Q: What does r²SCAN give for FeS (P63/mmc)?
A: The density of states within about 0.2 eV of the Fermi level is 0.762 states/eV per atom and the mean Fermi velocity is 3.053 10⁵ m/s.

Q: What does r²SCAN give for GeTi₃O₈ (P312, trigonal) ([0001] axis strained uniaxially by -4.5%)?
A: The lowest optical phonon at the zone centre (negative if imaginary) is -77.54 cm⁻¹.

Q: What does GGA-PBEsol give for CrTiCN (R3m, rhombohedral) (remark: not the ground state)?
A: The lattice constant a is 2.959 Å, the lattice constant c is 14.17 Å, the density is 5.833 g/cm³, the mean distance to the nearest neighbour is 2.047 Å, the shortest distance from N to its first shell of neighbours is 2.084 Å and the longest distance from N to its first shell of neighbours is 2.098 Å.

Q: What does rVV10 give for ordered GeS₀.₅Se₀.₅ (Pmn2₁, orthorhombic) (under 4.5 GPa pressure)?
A: The lattice constant a is 3.792 Å, the lattice constant b is 10.55 Å, the lattice constant c is 4.215 Å, the density is 5.047 g/cm³, the mean distance to the nearest neighbour is 2.515 Å and the shortest distance from S to its first shell of neighbours is 2.449 Å.

Task: estimate the LDA result for Sn3S4Se2 (P3m1).
Answer: mean electron mass 0.30 m_e

Q: What does GGA-PBEsol give for an isolated sheet of ordered Hf₀.₅Zr₀.₅Se₃ (ε_biax = +1% in plane) (remark: doubtful)?
A: The electron affinity is 4.96 eV.

Task: estimate the GGA-PBE result for ordered Cd₀.₅Zn₀.₅O (P3m1, trigonal) (ε_biax = -1% in the (0001) plane) (remark: doubtful: the gap is so narrow that the bands may be crossed or inverted).
Answer: computed smallest direct gap 0.042 eV

Task: estimate the r²SCAN result for lithium lead oxide (Li₂PbO₂) (P2₁2₁2₁, orthorhombic).
Answer: volume 13.4 Å³/atom

Task: estimate the PET-MAD-S 1.6 (machine-learned potential) result for sodium lithium copper sulfide (Na₆LiCuS₄) (C2/m, monoclinic).
Answer: energy of formation -1.17 eV/atom

Task: estimate the MACE-MPA-0 (machine-learned potential) result for ordered Sn₀.₅Ge₀.₂₅Si₀.₂₅ (P4̄m2, tetragonal) (ε_biax = +1% in the (001) plane).
Answer: volume 28.1 Å³/atom

Task: estimate the GGA-PBEsol result for barium strontium titanium oxide (Ba₂SrTi₃O₉) (Pm, monoclinic) (ε_biax = +2.4% in the (001) plane).
Answer: energy relative to the unstrained cell 8.617 meV/atom and mean in-plane stress, positive in tension 4.880 GPa

Q: What does optB88-vdW give for niobium tungsten oxide (Nb₃WO₈) (Cmmm, orthorhombic) (under 9 GPa pressure)?
A: The density of states within about 0.4 eV of the Fermi level is 0.439 states/eV per atom.

Task: estimate the GGA-PBEsol result for scandium indium aluminum oxide (ScInAl₂O₆) (R3, rhombohedral).
Answer: hole mass (harmonic mean over directions) 2.086 m_e

Experimentally, unstrained WC (P-6m2) has a volume of 10.38 Å³/atom (diffraction).
Task: estimate the LDA result for tungsten carbide (WC) (R3m, rhombohedral) (ε_biax = -3.6% in the (0001) plane).
Answer: volume 9.6 Å³/atom

Q: What does PET-OMat-S (machine-learned potential) give for mercury chromium sulfide (HgCr₂S₄) (Fd3̄m, cubic)?
A: The volume is 19.7 Å³/atom.

Measurements on Na (Im-3m) find a volume of 37.71 Å³/atom (5 K, diffraction).
Q: What does GGA-PBE give for Na (Im-3m) (remark: doubtful)?
A: The volume is 37.4 Å³/atom.

Q: What does SevenNet-l3i5 (machine-learned potential) give for PbLa2SnO6 (R3)?
A: The shear modulus (Hill average) is 31.78 GPa, the Young's modulus (Hill average) is 85.57 GPa, the elastic constant C11 is 173.2 GPa, the elastic constant C12 is 105.8 GPa, the elastic constant C13 is 69.36 GPa and the elastic constant C33 is 86.67 GPa.

Task: estimate the GGA-PBE result for scandium indium gallium oxide (ScInGa₂O₆) (R3, rhombohedral) (under 3 GPa pressure).
Answer: mean electron mass 0.30 m_e

Task: estimate the r²SCAN result for potassium nickel vanadium oxide (K₂NiV₂O₇) (P2, monoclinic).
Answer: largest spin moment on one atom 1.670 μB

Task: estimate the revPBE+D3(BJ) result for CuO₄I (I4̄2m, tetragonal) (lattice fixed to that of AgO₄I) (remark: doubtful).
Answer: density of states within about 0.2 eV of the Fermi level 0.416 states/eV per atom

Q: What does r²SCAN give for CsCl-type LuIr (+1% equibiaxial strain in (001), other strain components zero)?
A: The mean distance to the nearest neighbour is 2.914 Å, the shortest distance from Ir to its first shell of neighbours is 2.914 Å and the longest distance from Ir to its first shell of neighbours is 2.914 Å.

Q: What does GGA-PBEsol give for an isolated sheet of Sb₄S₃SeTe₂?
A: The lattice constant a is 4.016 Å, the lattice constant b is 6.942 Å, the mean distance to the nearest neighbour is 2.766 Å, the height between the outermost atoms is 6.945 Å, the shortest distance from Se to its first shell of neighbours is 2.784 Å and the longest distance from Se to its first shell of neighbours is 2.793 Å.

Q: What does PBE+D3(BJ) give for WTe2 (Pmn21) (-1% uniaxial strain along [010])?
A: The volume is 24.7 Å³/atom.

Q: What does r²SCAN give for ScPb2BiO6 (Amm2)?
A: The volume is 14.7 Å³/atom.